Simulation summary

crystal, symmetry, case, theory, remark, result, expt.
Sc2ZrCoCu2Al3, "Amm2, orthorhombic", "(010) surface plane, 11.3 Å thick film", DFT-LDA, doubtful: it includes the strain energy of another functional's geometry, surface energy 1.72 J/m², -
CSi7, "C2/m, monoclinic", -, GFN1-xTB (tight binding), -, density of states within about 0.4 eV of the Fermi level 0.606 states/eV per atom, -
pyrochlore gadolinium iridate, -, -, BEEF-vdW, -, density of states within about 0.4 eV of the Fermi level 0.416 states/eV per atom; spin polarisation near the Fermi level -4.82 %; largest spin moment on one atom 6.753 μB, -
Pd4Fe7PtCo4Ni4, "I4mm, tetragonal", -, EAM (force field), -, bulk modulus 173 GPa, -
FePtCuNi2, "Pm, monoclinic", -, r²SCAN, doubtful: it includes the strain energy of another functional's geometry, energy of mixing from FePtNi3 and FePtCu3 in the R3m structure 25.48 meV/atom, -
RuSn2, "I4/mcm, tetragonal", "cadmium on the ruthenium site (Cd_{Ru}), 1/8 substitution", GGA-PBEsol, -, density of states within about 0.4 eV of the Fermi level 0.522 states/eV per atom, -
IrB3, P-6m2, -, r²SCAN, -, density of states within about 0.4 eV of the Fermi level 0.406 states/eV per atom, -
BeZn2Te3, "P3m1, trigonal", "(11-20) surface plane, 8.4 Å thick film", TASK, -, electron affinity 2.39 eV, -
YMnFeSi2, "I-4m2, tetragonal", "(100) surface plane, 3.8 Å thick film", GGA-PBEsol, -, work function 4.01 eV, -
Ba2Bi, "I4/mmm, tetragonal", "neutral barium vacancy (V_{Ba}) (8-fold site), bismuth-rich, 30 atoms/cell", HSE, doubtful: it includes the strain energy of another functional's geometry, formation energy -1.26 eV, -
CdSn2O2Br2, -, 2D slab, r²SCAN, -, ionization potential 6.14 eV, -
Zr2Se3Te, -, "neutral Te vacancy in a sheet, 36-atom cell", HSE, -, computed widest gap near the Fermi level 1.049 eV; computed gap between filled and empty levels 0.000 eV, -
Hf6VC7, "C2/m, monoclinic", "neutral carbon vacancy (Vac_{C}) (site 4 of 4), 42-atom cell, chemical potentials of the pure elements", HSE, doubtful: it includes the strain energy of another functional's geometry, formation energy -0.68 eV, -
PbCdSe2, "C2/m, monoclinic", "indium on the lead site (In_{Pb}) (site 1 of 2), 1/12 substitution", HSE, -, computed widest gap near the Fermi level 0.597 eV; computed gap between filled and empty levels 0.000 eV, -
RbDyO2, R-3m, "(11-20) surface, 3.5 Å film", r²SCAN, -, ionization potential 2.47 eV, -
ordered Al0.5In0.5Se, "Cm, monoclinic", -, r2SCAN+D3(BJ), -, formation energy -0.76 eV per atom, -
Ir2Co3, "I4/mmm, tetragonal", "(110) surface plane, 7.5 Å thick film", GGA-PBEsol, -, net magnetic moment 1.00 μB per atom, -
BaCa2ScTi2O9, "P-3m1, trigonal", -, r²SCAN, -, computed band gap 0.00 eV, -
LaNi2Al3, "P6/mmm, hexagonal", "yttrium on the lanthanum site (Y_{La}), 1/9 substitution", DFT-LDA, -, density of states within about 0.4 eV of the Fermi level 0.632 states/eV per atom, -
CaRh2GaGe, "I4mm, tetragonal", "silicon on the gallium site (Si_{Ga}), 1/5 substitution", HSE, -, density of states within about 0.4 eV of the Fermi level 0.298 states/eV per atom, -
La4Au3Li, "Pmm2, orthorhombic", -, r²SCAN, -, volume 28.0 Å³ per atom, -
Ni2InBi, "P-6m2, hexagonal", "antimony on the bismuth site (Sb_{Bi}) (site 1 of 2), 1/9 substitution", r²SCAN, -, substitution energy -0.73 eV, -
CuP2O4H4, "P2_1/c, monoclinic", -, r2SCAN+D3(BJ), -, lattice constant a 7.035 Å; lattice constant b 5.275 Å; lattice constant c 6.159 Å, "a = 7.208, b = 5.322, c = 6.212 Å (100 K, X-ray diffraction, on the paper's own axes)"
MgCd3ZnS3Se2, "Cm, monoclinic", -, r²SCAN, -, volume 24.9 Å³ per atom, -
La5Ti2O12, C2/m, -, r²SCAN, -, density of states within about 0.4 eV of the Fermi level 0.758 states/eV per atom, -
Ba3Ag4Sn2, "C2/m, monoclinic", "(010) surface plane, 9.6 Å thick film", GGA-PBEsol, -, density of states within about 0.2 eV of the Fermi level 0.729 states/eV per atom, -
Ca2HfTaN4, "P2/m, monoclinic", "neutral calcium vacancy (V_{Ca}) (site 2 of 2), 32-site supercell", HSE, -, density of states within about 0.4 eV of the Fermi level 0.124 states/eV per atom, -
HfGa2-type TiAl2, -, "antimony on the aluminum site (Sb_{Al}) (next to 8 Al and 4 Ti), 1/16 substitution", HSE, doubtful: it includes the strain energy of another functional's geometry, substitution energy 1.31 eV, -
Nb2MoSe6, C2/m, -, r2SCAN+D3(BJ), -, mean spacing of the layers 6.420 Å, -
Y2Cu2O5, "C2/m, monoclinic", "(100) surface plane, 5.7 Å thick film", MACE-MPA-0 (machine-learned potential), -, surface energy 0.69 J/m², -
TiCu6Al, "Pmm2, orthorhombic", "gallium on the aluminum site (Ga_{Al}), 1/4 substitution", GGA-PBEsol, -, lattice constant a 4.263 Å; lattice constant b 5.093 Å; lattice constant c 4.505 Å; mean distance from the doped site to its 12 nearest neighbours 2.590 Å; change in volume per atom 0.130 %, -
ZnSnAsSb, "Cc, monoclinic", "indium on the tin site (In_{Sn}), 1/8 substitution", SCAN+rVV10, doubtful: it includes the strain energy of another functional's geometry, substitution energy -0.07 eV, -